Simulation summary

GGA-PBEsol gives chalcopyrite-type SnZnP<sub>2</sub> a volume of 22 Å³/atom.

PBE+D3 gives chalcopyrite AlAgS<sub>2</sub> a volume of 21 Å³/atom. Experiment gives AlAgS2 (I-42d) a volume of 20.80 Å³/atom (diffraction).

revPBE gives argyrodite-type Ag<sub>7</sub>AsS<sub>6</sub> a volume of 23 Å³/atom. In the lab, it shows a volume of 20.52 Å³/atom (diffraction).

RPBE predicts that wolframite TaInO<sub>4</sub> has a volume of 13 Å³/atom. When it is measured, the volume is 11.98 Å³/atom (diffraction).

r2SCAN+rVV10 predicts that GdPt2 (Fd-3m) has a spin moment of Gd of 7.10 μB.

HSE06+D3 gives chalcopyrite AlAgSe<sub>2</sub> a calculated band gap of 2.4 eV. When it is measured, the band gap is 2.7 eV (powder, diffuse reflectance).

RPBE gives scheelite WSrO<sub>4</sub> (remark: the highest of several in any direction) a LO phonon at Γ of 860 cm⁻¹.

HSE predicts that rubidium terbium selenide (RbTbSe<sub>2</sub>) (R-3m) (structure relaxed with r2SCAN+rVV10) (remark: 4f levels left out) has a calculated band gap of 2.7 eV.

BEEF-vdW predicts that löllingite-type RuAs<sub>2</sub> has a calculated band gap of 0.5 eV. Measurements on RuAs2 (Pnnm) find a band gap of 0.69 eV (powder, temperature-dependent resistivity).

r2SCAN0 predicts that β-NaFeO2-type GaLiSe<sub>2</sub> has a calculated least direct gap of 4.25 eV. As measured, it has a band gap of 3.65 eV (single crystal, 298 K).

HSEsol predicts that delta-TaN has a lattice constant a of 4.356 Å. In experiments on TaN (Fm-3m), a = 4.33 Å (cubic).

GGA-PBEsol gives hexagonal ZnS an electronic permittivity of 6.02. When ZnS (zincblende, F-43m) is measured, the electronic permittivity is 5.

PBE0 predicts that B1 BaS has a static permittivity of 13. Experiment gives it a static permittivity of 11.3.

optB88-vdW predicts that Na2IrO3 (C2/m) has a volume of 11 Å³/atom.

HSE gives rubidium gold chloride (RbAuCl<sub>4</sub>) (C2/c) an energy of formation of -1.0 eV/atom. In experiments on it, the formation enthalpy is -614 kJ/mol, or -1.06 eV/atom (isoperibol solution calorimetry).

DFT-LDA predicts that NaSb (P21/c) has a volume of 28 Å³/atom. When it is measured, the volume is 29.80 Å³/atom (diffraction).

optB88-vdW gives scheelite-type MoCaO<sub>4</sub> (I4<sub>1</sub>/a) an elastic constant C33 of 128 GPa, an elastic constant C44 of 35.8 GPa and an elastic constant C66 of 44.2 GPa. As measured, it has a C33 of 126 GPa (single crystal, 293 K), a C44 of 36.9 GPa (tetragonal 4/m, single crystal) and a C66 of 45.1 GPa (tetragonal, single crystal, 298 K).

r2SCAN+D3 predicts that rock-salt YbSe (Fm-3m) has an elastic constant C33 of 160 GPa, an elastic constant C44 of 33.0 GPa and an elastic constant C66 of 33.0 GPa.

HSEsol predicts that Li2GeO3 (Cmc21) (remark: without LO-TO splitting) has a top optical phonon of 833 cm-1.

HSE06+D3 gives SrSeO<sub>4</sub> (P2<sub>1</sub>/c) a calculated band gap of 6.2 eV.

GGA-PBE gives Sr2Co2O5 (Ima2) a lattice constant a of 16.286 Å, a lattice constant b of 5.465 Å and a lattice constant c of 5.387 Å. When Sr2Co2O5 (Ima2) is measured, a = 5.47, b = 5.574, c = 15.745 Å (brownmillerite, on the paper's own axes).

r2SCAN+U predicts that corundum-type Ti<sub>2</sub>O<sub>3</sub> has a volume of 11 Å³/atom. As measured, it has a volume of 10.44 Å³/atom (diffraction).

optB86b-vdW gives LBO (LiB3O5) (Pna21) an energy of formation of -2.5 eV/atom. As measured, it has a formation enthalpy of -2335.9 kJ/mol (orthorhombic, 298 K).

PBE0 gives WCeO<sub>4</sub>Cl (Pc) a net moment of 0.1 μB/atom.